compound; space group; system; theory; remark; result; experiment
Ba2CaOsO6; No. 225; at 12 GPa; DFT-LDA; -; "density of states within about 0.2 eV of the Fermi level 0.635 states/eV per atom; spin polarisation near the Fermi level 12.71 %; largest spin moment on one atom 0.260 μB"; -
GePb4C5; R3m; -; r2SCAN+rVV10; -; density of states within about 0.2 eV of the Fermi level 0.423 states/eV per atom; -
ordered Al0.5In0.5N; No. 123; -; DFT (PBEsol); -; lowest optical phonon at the zone centre (negative if imaginary) -113.0 cm⁻¹; -
Cu2AlGaS4; I-4; -; r2SCAN+D4; -; static permittivity 8.7; -
YTaO4; P21; +2.4% biaxial strain in the (001) plane, other dimensions held; HSE06@PBE; -; computed smallest direct gap 5.193 eV; unstrained YTaO4 (C2/c): optical gap 5.0 eV (single crystal, absorption edge from Tauc plots of polarized transmittance)
Al2NP; R3m; -; LAK; doubtful: the gap is so narrow that the bands may be inverted; mean electron mass 0.23 m_e; -
K2NiF4-type Ca2SiO4; -; +1% biaxial strain in the (110) plane; vdW-DF-cx; -; "energy relative to the unstrained cell 2.604 meV/atom; mean in-plane stress, positive in tension 3.806 GPa"; -
ordered ScGa0.5Al0.5O3; No. 8; at 2.5 GPa; PET-OMat-S (machine-learned potential); -; volume 11.2 Å³/atom; -
Co3Ni4Cu; No. 99; +1% uniaxial strain along [100]; PET-OMat-S (machine-learned potential); -; volume 11.0 Å³/atom; -
Mn2HfTiO6; R3; -; SevenNet-0 (machine-learned potential); -; "elastic constant C44 37.21 GPa; Poisson's ratio (Hill average) 0.351; longitudinal speed of sound in a polycrystal 5.827 km/s; transverse speed of sound in a polycrystal 2.792 km/s; elastic Debye temperature 409.5 K"; -
CoNiZnSn; No. 99; +1.2% biaxial strain in the (001) plane; PET-OMat-S (machine-learned potential); -; volume 14.0 Å³/atom; -
Li4In2GaAs; No. 166; -; MACE-MPA-0 (machine-learned potential); -; elastic constant C44 9.37 GPa; -